First-principles data

tetragonal ScAuIn5 [P4/mmm] by BEEF-vdW => volume 25.1 Å³ per atom
monoclinic NaCdGaTe3 [Cm] by HSE06 => theoretical band gap 1.30 eV
orthorhombic ordered Al0.5Ga0.5N [Pmc21] by GW (G₀W₀@HSE06) => theoretical band gap 4.97 eV
orthorhombic YInO3 [Pnma], at p = 3 GPa by HSE06 => theoretical band gap 4.44 eV [expt.: YInO3 (P63cm) at ambient pressure: band gap = 3.8 eV (powder, diffuse reflectance edge)]
tetragonal KNa2BN2 [I4/mmm] by HSE06 => lattice constant a 4.215 Å, lattice constant c 10.33 Å, density 2.242 g/cm³, mean distance to the nearest neighbour 1.983 Å [expt.: a = 4.236, c = 10.301 Å (X-ray powder diffraction)]
monoclinic MgZnCd2Te4 [Pm] by LDA+U => volume 31.2 Å³ per atom
hexagonal LaCO3F [P-62m] by r2SCAN+D3(BJ)-ATM => mean electronic relative permittivity 3.111, long-wavelength refractive index (mean over directions) 1.764, birefringence (extraordinary less ordinary index) 0.123
monoclinic La2Y2TeSe3At4 [Cm] by rev-vdW-DF2 => volume 38.5 Å³ per atom